Hf2V3Rh in R-3m; BLYP; heat of formation -0.3 eV/atom
HfZr5S6 in P-62m; PBEsol; heat of formation -1.5 eV/atom
EuGe2-type BaSi2; r²SCAN+D3(BJ) (remark: doubtful: it includes the strain energy of another functional's geometry); heat of formation -0.4 eV/atom; vs measured: BaSi2 (Pnma): formation enthalpy = -140 kJ/mol (powder, Knudsen effusion vapour pressures)
Nb3Ru4Ti in I4/mmm; PET-OMat-S (machine-learned potential); heat of formation -0.3 eV/atom